{"formula": "germanium telluride (GeTe)", "sg": "Pnma", "xc": "r²SCAN+rVV10", "m*_DOS,e [m0]": 0.79, "smallest principal value of the conduction-band effective mass tensor [m0]": 0.09, "largest principal value of the conduction-band effective mass tensor [m0]": 1.58, "energy separation to the next conduction band at the CBM [eV]": 1.91, "hole density-of-states effective mass [m0]": 0.49, "minimum eigenvalue of the hole effective-mass tensor [m0]": 0.16, "observed": "GeTe (R3m): hole mass 0.3 m_e (2e+20 carriers per cm³, density-of-states)"}
{"formula": "BaPd2Te2", "sg": "I4/mmm", "case": "wavelength: 633, thickness: 10", "xc": "PBE", "plasma energy (minimum over polarisation directions) [eV]": 3.55, "optical transmission window width above the lowest-energy plasmon [eV]": 0.00, "reflectivity R(λ = 633 nm) [%]": 32, "plasmonic FOM (−Re ε/Im ε) at 633 nm": 0.00, "CIE L*": 64, "a* (CIE 1976 L*a*b*)": -1}
{"formula": "AlCaHSi", "sg": "P4/nmm", "xc": "anisotropic Eliashberg theory in PBEsol", "superconducting transition temperature from anisotropic Eliashberg theory [K]": 0.0}
{"formula": "B1 lithium fluoride", "xc": "r²SCAN", "atomic volume [Å^3/atom]": 7.9, "observed": "volume 8.17 Å³/atom (diffraction)"}
{"formula": "SrPdGa", "sg": "Pnma", "xc": "r²SCAN", "net magnetization [μB per atom]": 0.00}
{"formula": "soluble anhydrite (calcium sulfate)", "sg": "P6222", "xc": "r²SCAN", "remark": "without LO-TO splitting", "maximum zone-center phonon frequency (no LO-TO splitting) [cm-1]": 1172, "observed": "CaSO4 (Cmcm): highest zone-centre phonon 1160 cm⁻¹ (Raman)"}
{"formula": "Au3K3Sb2", "sg": "R-3m", "xc": "r²SCAN, of the electrons alone, at long wavelengths", "birefringence Δn": 0.366, "refractive index n": 3.136}
{"formula": "Ba2UO2Br2F4", "sg": "I4/mmm", "case": "gap: HSE06, wavelength: 318, thickness: 500", "xc": "an independent-particle absorption spectrum (r²SCAN, shifted to HSE06's gap)", "calculated offset of the absorption edge above Eg [eV]": 0.05, "difference in optical absorption threshold between polarizations [eV]": 0.01, "α(318 nm) [per μm]": 3.53, "theoretical maximum solar cell efficiency for a film 500 nm thick [%]": 0.2, "constringence": 40.6}
{"formula": "GaO6RbSi2", "sg": "C2221", "xc": "r²SCAN", "mass per unit volume [g/cm3]": 3.23, "cohesive energy of the solid [eV per atom]": 5.70}
{"formula": "AgHgIS", "sg": "P212121", "xc": "r²SCAN+rVV10", "electron effective mass m* [m0]": 0.30}
{"formula": "AgLaNb4O12", "sg": "P1", "xc": "r²SCAN", "atomic volume [Å^3/atom]": 13.5}
{"formula": "Br4Li7N", "sg": "Imm2", "xc": "r²SCAN+rVV10", "atomic volume [Å^3/atom]": 18.5}